First-principles data

[PBEsol] MnHgF2 [#12]: atomic volume = 18.7 A^3/atom
[PET-OMat-S (machine-learned potential)] MoP2 [#12]: atomic volume = 14.7 A^3/atom
[SevenNet-l3i5 (machine-learned potential)] Ta3Ni4 [#139], biaxially strained by +0.8% in the (110) plane: atomic volume = 14.0 A^3/atom
[MACE-MPA-0 (machine-learned potential)] V7Pd9 [#139]: atomic volume = 14.4 A^3/atom
[PBEsol] AgCu2PSe4 [#111]: atomic volume = 27.5 A^3/atom
[r²SCAN] stannite-type Cu2HgGeS4, +1% [100] uniaxial strain: atomic volume = 19.9 A^3/atom [expt.: unstrained Cu2HgGeS4 (I-42m): volume 19.84 Å³/atom (diffraction)]
[vdW-DF2] Cu2ZnGeSe4 [#31], biaxially strained by -1.6% in the (100) plane: atomic volume = 24.5 A^3/atom [expt.: unstrained Cu2ZnGeSe4 (I-42m): volume 21.73 Å³/atom (diffraction)]
[TM] CrB3 [#166]: atomic volume = 7.8 A^3/atom
[SG4] Mg3Hg3Se4Te2 [P3m1]: atomic volume = 29.5 A^3/atom
[PET-OMAD-S (machine-learned potential)] Nb3VAu2 [#2]: atomic volume = 16.5 A^3/atom
[r²SCAN] InPd6Te [P4/mmm]: atomic volume = 16.3 A^3/atom
[PBEsol] Nb4Mo8IrRh3 [#8], biaxially strained by +3% in the (001) plane: atomic volume = 16.2 A^3/atom